Computed values

* hexagonal CoNi₃ in P-6m2, +1% biaxial strain parallel to (0001): r2SCAN+rVV10 net spin moment 1.03 μ_B/atom [observed: unstrained CoNi3 (alloy, Fm-3m): saturation moment per atom 0.9625 μB (magnetic induction)]
* rhombohedral ZnMn₂CrO₆ in R3, +1.5% biaxial strain parallel to (0001): hybrid DFT (HSE06) net spin moment 0.40 μ_B/atom
* tetragonal GaPdMn₂N in P4/mmm: rSCAN (remark: not the ground state; doubtful: it relaxed to a cell whose proportions differ from the given one's by over 8%) net spin moment 1.47 μ_B/atom
* tetragonal EuAu₃Ga in I4mm: DFT-PBEsol net spin moment 1.39 μ_B/atom